When AgSc7B24O48 (P1) is calculated with r²SCAN, the elastic shear modulus is 25 GPa and the Young's modulus is 63 GPa. We ran r²SCAN+rVV10 on smithite (AgAsS2) (C2/c) and found that its elastic shear modulus is 15 GPa and its Young's modulus is 40 GPa. We ran r²SCAN on MnCoAl2 (I4/mmm) and found that its elastic shear modulus is 84 GPa and its Young's modulus is 210 GPa. We ran r²SCAN+rVV10 on Ba3Fe2O6 (I4/mmm) and found that its elastic shear modulus is 50 GPa and its Young's modulus is 129 GPa. When Co3Ru (Pm-3m) is calculated with r²SCAN, the elastic shear modulus is 77 GPa and the Young's modulus is 204 GPa. We ran r²SCAN on Pt8Al (I4/mmm) and found that its elastic shear modulus is 77 GPa and its Young's modulus is 210 GPa. We ran r²SCAN on YGe2 (Cmmm) and found that its elastic shear modulus is 42 GPa and its Young's modulus is 107 GPa. We ran GGA-PBEsol on Pd7B3 (P63mc) and found that its elastic shear modulus is 61 GPa and its Young's modulus is 167 GPa. When GdIrIn (P-62m) is calculated with r²SCAN+rVV10, the elastic shear modulus is 40 GPa and the Young's modulus is 108 GPa. When Sc5SbSe5 (C2/m) is calculated with r²SCAN+rVV10, the elastic shear modulus is 47 GPa and the Young's modulus is 116 GPa. We ran r²SCAN on Y2Ir (Pnma) and found that its elastic shear modulus is 17 GPa and its Young's modulus is 48 GPa. When Rb2CrS3 (C2/c) is calculated with r²SCAN+rVV10, the elastic shear modulus is 13 GPa and the Young's modulus is 33 GPa. When Bi2Sb2S3 (R-3m) is calculated with r²SCAN+rVV10, the elastic shear modulus is 20 GPa and the Young's modulus is 52 GPa. We ran r²SCAN+rVV10 on AgIn3As2Te2 (P-4m2) and found that its elastic shear modulus is 19 GPa and its Young's modulus is 50 GPa. We ran r²SCAN+rVV10 on RbBiO2 (C2/c) and found that its elastic shear modulus is 17 GPa and its Young's modulus is 44 GPa. We ran r²SCAN on Al2Ti5N3 (R-3m) and found that its elastic shear modulus is 132 GPa and its Young's modulus is 320 GPa. When Ca2NiN2 (I4/mmm) is calculated with r²SCAN, the elastic shear modulus is 54 GPa and the Young's modulus is 135 GPa. We ran r²SCAN on ZrTiO4 (P21212) and found that its elastic shear modulus is 82 GPa and its Young's modulus is 217 GPa. As measured, ZrTiO4 (alloy, Pbcn) has a Young's modulus of 161 GPa (impulse excitation on ceramics of several porosities). We ran r²SCAN on ZnRuO4 (I-4) and found that its elastic shear modulus is 4 GPa and its Young's modulus is 11 GPa. When NbO (Pm-3m) is calculated with r²SCAN+rVV10, the elastic shear modulus is 161 GPa and the Young's modulus is 402 GPa. When ScHfAlSi2 (Imm2) is calculated with r²SCAN, the elastic shear modulus is 91 GPa and the Young's modulus is 220 GPa. We ran GGA-PBEsol on CaRhSi3 (I4mm) and found that its elastic shear modulus is 41 GPa and its Young's modulus is 109 GPa. We ran r²SCAN on Lu7Ru2S2 (Imm2) and found that its elastic shear modulus is 39 GPa and its Young's modulus is 102 GPa. When Sc4Se3S (Cmmm) is calculated with r²SCAN+rVV10, the elastic shear modulus is 49 GPa and the Young's modulus is 125 GPa.